r2SCAN run on MgZrO3 in R-3 finished: average volume per atom = 11.6 Å³ per atom
r2SCAN run on fluorite-type AuAl2 finished: average volume per atom = 18.1 Å³ per atom; vs experiment: volume = 18.00 Å³/atom (diffraction)
r2SCAN run on CsScPb in P4/nmm finished: average volume per atom = 40.3 Å³ per atom
HSE06+D3 run on KBaBi in Pnma finished: average volume per atom = 39.7 Å³ per atom
LDA run on LaSiBr in P-3m1 finished: average volume per atom = 26.0 Å³ per atom
r²SCAN+rVV10 run on CsCdScSe3 in Cmcm finished: average volume per atom = 29.2 Å³ per atom
r2SCAN run on MgNiAs in F-43m finished: average volume per atom = 15.7 Å³ per atom
r2SCAN run on Zr2CdN in P63/mmc finished: average volume per atom = 17.6 Å³ per atom
r²SCAN+rVV10 run on AgInSiTe4 in I-4 finished: average volume per atom = 31.6 Å³ per atom
r2SCAN run on AgCd in Pnma finished: average volume per atom = 18.7 Å³ per atom; vs experiment: AgCd (Pm-3m): volume = 18.46 Å³/atom (diffraction)
r2SCAN run on Ta3MoC4 in Pm-3m finished: average volume per atom = 10.9 Å³ per atom
r2SCAN run on TlBiS2 in P63/mmc finished: average volume per atom = 27.3 Å³ per atom; vs experiment: TlBiS2 (R-3m): volume = 26.59 Å³/atom (295 K, diffraction)
r²SCAN+rVV10 run on spinel Y2CdS4 in Fd-3m finished: average volume per atom = 25.1 Å³ per atom
r2SCAN run on Y2WO6 in P212121 finished: average volume per atom = 13.0 Å³ per atom; vs experiment: volume = 12.98 Å³/atom (diffraction)
r2SCAN run on GdGeSbO6 in P312 finished: average volume per atom = 12.4 Å³ per atom
r2SCAN run on Cu2SbAsS4 in P21/m finished: average volume per atom = 20.2 Å³ per atom